compound	symmetry	case	theory	mean atomic volume [Å^3/atom]	experimental value
LaAl2Ge2	P-3m1	+1.5% biaxial strain in the (0001) plane	PET-MAD-S 1.6 (machine-learned potential)	22.8	unstrained LaAl2Ge2 (P-3m1): volume 22.43 Å³/atom (diffraction)
monoclinic Te	C2/m	at a pressure of 4 GPa	PET-OMAD-S (machine-learned potential)	27.7	Te (P3121) at ambient pressure: volume 34.00 Å³/atom (diffraction)
monoclinic TiPtRu2Si4	Pm	at a pressure of 10 GPa	LDA	13.3	-
trigonal PtMoSe2Te2	P3m1	-	LDA	22.0	-
trigonal MgZnNF	P3m1	-	SevenNet-0 (machine-learned potential)	14.1	-
monoclinic PtNi7Si8	Cm	uniaxially strained by +1.5% along [010]	MACE-MPA-0 (machine-learned potential)	12.6	-
cubic ordered SnSe0.75S0.25	Pm-3m	-	PBEsol	25.5	-
tetragonal FePd6Au	P4/mmm	-	EAM (force field)	14.6	-
wurtzite MgO	P63mc	uniaxially strained by -2.4% along [1-100]	PBEsol	11.8	unstrained MgO (Fm-3m): volume 9.34 Å³/atom (diffraction)
hexagonal NaSnSb	P63mc	-	RPBE	34.5	-
tetragonal SnZr2CGe2	I-4m2	-	LAK	24.8	-
cubic AuCdSb	F-43m	uniaxially strained by -1.2% along [001]	PBE	24.7	-